Computed values

Within r²SCAN+rVV10, tetragonal Ca2Bi in I4/mmm is found to have a compression modulus of 36 GPa.
tetragonal KSr2TaO5 in I4/mcm was studied in DFT-r2SCAN, where its calculated energy gap equals 2.7 eV.
Within DFT-r2SCAN, CaGe(PO4)2 in C2/c is found to have a shear modulus of 62 GPa and a Young's modulus E of 152 GPa.
Within r²SCAN+rVV10, the (100) surface plane of orthorhombic Bi4O4Se3 in Amm2 (remark: perhaps lowered by a distortion) is found to have a surface energy γ of 0.7 J/m2.
tetragonal W2CuAl5 in P-4m2 was studied in DFT-r2SCAN, where its mass density equals 8.15 g/cc, its E_hull (compound itself excluded from the hull) equals 1 meV/atom and its D(EF) equals 0.09 per eV per atom.
orthorhombic CrZn5 in Cmmm was studied in DFT-r2SCAN, where its net spin moment equals 0.0 μB per atom.
Fe4(PO4)3 in Cc (temperature: 300) was studied in Boltzmann equation in PET-OMat, on a structure that the potential relaxed and DFT didn't, where its MLIP-BTE average phonon linewidth normalized by frequency at 300 K equals 2.35 %, its off-diagonal share of the lattice thermal conductivity at 300 K in an MLIP-based BTE calculation equals 22.15 %, its MLIP-BTE ratio of four-phonon to total scattering for heat-conducting modes at T = 300 K equals 7.1 % and its phonon mean free path at 50% cumulative lattice thermal conductivity at 300 K (BTE, machine-learning potential) equals 15.6 nm.
Within DFT-r2SCAN, orthorhombic Y4ZnS2 in Cmcm is found to have a relative spread of the superconducting gap over the Fermi surface (r2SCAN, with any SOC correction) of 37 %, an intrinsic London penetration depth from r²SCAN, with any correction for spin-orbit coupling of 98 nm, a clean-limit coherence length (r2SCAN, with any SOC correction) of 183 nm, a r2SCAN λ⟨ω²⟩ with spin-orbit correction where applied of 155 meV² and a logarithmic moment ω_log of the Eliashberg spectral function at the r2SCAN level, after any spin-orbit correction of 13.0 meV.
Within Meep, on r²SCAN, tetragonal PtInGe in P4/nmm is found to have a wire-grid extinction ratio (ER) at λ = 193 nm of 20.0 dB and a TM transmittance of the wire-grid polarizer at 193 nm of 30 %.
Ti3AlC4 in Pm-3m was studied in DFT-r2SCAN, where its plasma frequency anisotropy ωp,mid/ωp,max along the principal axes equals 1, its flat-surface absorptance averaged over the solar spectrum equals 45 %, its light transmittance τv of a layer of thickness 10 nm under daylight illumination equals 30 %, its localised surface plasmon Q factor (−ε1/ε2) for 532 nm light equals 0.00, its R(532 nm) equals 45 % and its reflectance contrast between polarisations at 532 nm equals 0 points.
Experiment gives BaNb2O6 (P21/c) a volume of 13.86 Å³/atom (diffraction). orthorhombic barium metaniobate (BaNb2O6) in Pbam was studied in DFT-r2SCAN, where its atomic volume equals 14 Å^3/atom.
Within DFT-r2SCAN, the (10-1) surface plane of monoclinic Hf3ZrN2 in Pm is found to have a surface energy γ of 2.3 J/m2.
Within DFT-r2SCAN, monoclinic CrTiVSe4 in Cm is found to have a maximum local magnetic moment of 2.83 μ_B, a saturation magnetization of 0.00 T and a magnetic energy difference ΔE = E_other − EFM (lowest-energy other order) of -21 meV per magnetic atom.
Within r²SCAN+rVV10, Sc2Pd in Fd-3m is found to have a shear modulus of 35 GPa and a Young's modulus E of 93 GPa.
Within DFT-r2SCAN, hexagonal Zr6RhBi2 in P-62m is found to have a compression modulus of 115 GPa.
In experiments on ZnTe (F-43m), the band gap is 2.26 eV and the band gap is 2.26 eV (cubic, 300 K). cubic zinc telluride (ZnTe) in F-43m was studied in DFT-HSE06, where its calculated minimum direct band gap equals 2.24 eV and its calculated band gap in the presence of spin-orbit coupling equals 1.93 eV.
Within DFT-HSE06, wurtzite beryllium telluride is found to have a formation enthalpy of -0.5 eV per atom.
cubic Ca3BiO in Pm-3m was studied in r²SCAN+rVV10, where its formation enthalpy equals -1.7 eV per atom.
tetragonal ZnNi2O4 in I4_1/a was studied in r²SCAN+U, where its MFP above which phonons contribute half of κL at 300 K from the Boltzmann transport equation with r²SCAN+U equals 111.5 nm and its four-phonon contribution to the total scattering rate of heat-carrying phonons at 300 K (BTE, r2SCAN+U) equals 3.0 %.
Heusler YAu2In in Fm-3m was studied in DFT-r2SCAN, where its mass density equals 11.82 g/cc, its E_hull (compound itself excluded from the hull) equals -10 meV/atom, its cohesion energy equals 4.12 eV per atom and its D(EF) equals 0.39 per eV per atom.
orthorhombic Ba5In4Sb6 in Pmmn was studied in r²SCAN+rVV10, where its formation enthalpy equals -1.0 eV per atom.
Within r²SCAN, with independent particles, orthorhombic YPtSi in Pnma is found to have an extinction coefficient κ of the film at a wavelength of 248 nm of 1.99 and a refractive index n of the film at 248 nm of 2.33.
Rb2Mg5Ga3 in I4/mmm was studied in DFT-r2SCAN, where its shear modulus equals 10 GPa and its Young's modulus E equals 25 GPa.
Ba2ZnGe2O7 in P-421m (temperature: 300) was studied in Boltzmann equation in PET-OMat, on a structure that the potential relaxed and DFT didn't, where its off-diagonal share of the lattice thermal conductivity at 300 K in an MLIP-based BTE calculation equals 14.74 %, its MLIP-BTE ratio of four-phonon to total scattering for heat-conducting modes at T = 300 K equals 8.6 %, its phonon mean free path at 50% cumulative lattice thermal conductivity at 300 K (BTE, machine-learning potential) equals 41.6 nm, its BTE-calculated a-axis lattice thermal conductivity κL at T = 300 K using a machine learning potential (MLP) equals 2.22 W/(m K), its MLIP-BTE κl ∥ b at 300 K equals 2.22 W/(m K) and its c-axis lattice thermal conductivity at 300 K from the Boltzmann transport equation with a machine-learned potential equals 1.57 W/(m K).